First-principles data

Stillinger-Weber (force field) gives CdHg3S4 in R3m (pressure: 0.5 GPa) (remark: without LO-TO splitting) a top optical phonon of 370 cm⁻¹.
HSE predicts that NbFe2In in Fm-3m ((110)-plane biaxial strain: +2%) (remark: without LO-TO splitting) has a top optical phonon of 277 cm⁻¹.
GGA-PBEsol gives Ag2CdSiS4 in Pmn21 (+0.8% biaxial strain in the (010) plane) (remark: without LO-TO splitting) a top optical phonon of 510 cm⁻¹.
SevenNet-0 (machine-learned potential) gives CdMg3TeSSe2 in Amm2 (remark: without LO-TO splitting) a top optical phonon of 290 cm⁻¹.
r²SCAN predicts that MoSi2-type Ti2Pd in I4/mmm ((100)-plane biaxial strain: -1.5%) (remark: without LO-TO splitting) has a top optical phonon of 326 cm⁻¹.
r²SCAN gives BiVO4 (bismuth vanadium tetraoxide) in C2/m (remark: without LO-TO splitting) a top optical phonon of 912 cm⁻¹. Measurements on BiVO4 (monoclinic scheelite (clinobisvanite), C2/c) find a highest zone-centre phonon of 826 cm⁻¹ (powder, Raman spectroscopy).
DFT-LDA predicts that chalcopyrite ZnGeSb2 in I-42d (remark: without LO-TO splitting) has a top optical phonon of 229 cm⁻¹.
r²SCAN predicts that Na2ScInI6 in R3 (remark: without LO-TO splitting) has a top optical phonon of 197 cm⁻¹.
r²SCAN predicts that Cs2CaH4 in I4/mmm (remark: without LO-TO splitting) has a top optical phonon of 1038 cm⁻¹.
r²SCAN gives LiRhTe2 in R-3m (remark: without LO-TO splitting) a top optical phonon of 196 cm⁻¹.
HSE gives GaAl2BN4 in P3m1 (remark: without LO-TO splitting) a top optical phonon of 1133 cm⁻¹.
GFN1-xTB (tight binding) gives In4PAs2Sb in I-4 (remark: without LO-TO splitting) a top optical phonon of 317 cm⁻¹.
r²SCAN gives Ca2Ta2O7 (calcium pyrotantalate) in C2/m (remark: without LO-TO splitting) a top optical phonon of 906 cm⁻¹.
GGA-PBEsol predicts that InGaAl4P2As4 in Cm (ε_biax = +3% in the (100) plane, all other strains zero) (remark: without LO-TO splitting) has a top optical phonon of 391 cm⁻¹.
BEEF-vdW gives WMnFeAl in F-43m ((001)-plane biaxial strain: -1%) (remark: without LO-TO splitting) a top optical phonon of 360 cm⁻¹.
GGA-PBEsol gives V4N3 in I4/mmm (remark: without LO-TO splitting) a top optical phonon of 715 cm⁻¹.
GGA-PBEsol gives In2BNP2 in Cm (-2.25% [001] uniaxial strain) (remark: without LO-TO splitting) a top optical phonon of 943 cm⁻¹.
GGA-PBEsol gives V2Fe in Cmcm (remark: without LO-TO splitting) a top optical phonon of 342 cm⁻¹.
GGA-PBEsol predicts that AlWO4 in Cmmm (remark: without LO-TO splitting) has a top optical phonon of 869 cm⁻¹.
GGA-PBEsol gives LaYCuZn in P4mm (remark: without LO-TO splitting) a top optical phonon of 147 cm⁻¹.
r²SCAN gives CsRbTe2 in Pmc2_1 ((001)-plane biaxial strain: -2%) (remark: without LO-TO splitting) a top optical phonon of 171 cm⁻¹.
r²SCAN gives Ag2AuTlTiTe4 in P-42m (remark: without LO-TO splitting) a top optical phonon of 267 cm⁻¹.
GGA-PBEsol predicts that Ga3Al3N4As2 in P3m1 (remark: without LO-TO splitting) has a top optical phonon of 703 cm⁻¹.
HSE gives Cu2GaAl in C2/m (remark: without LO-TO splitting) a top optical phonon of 280 cm⁻¹.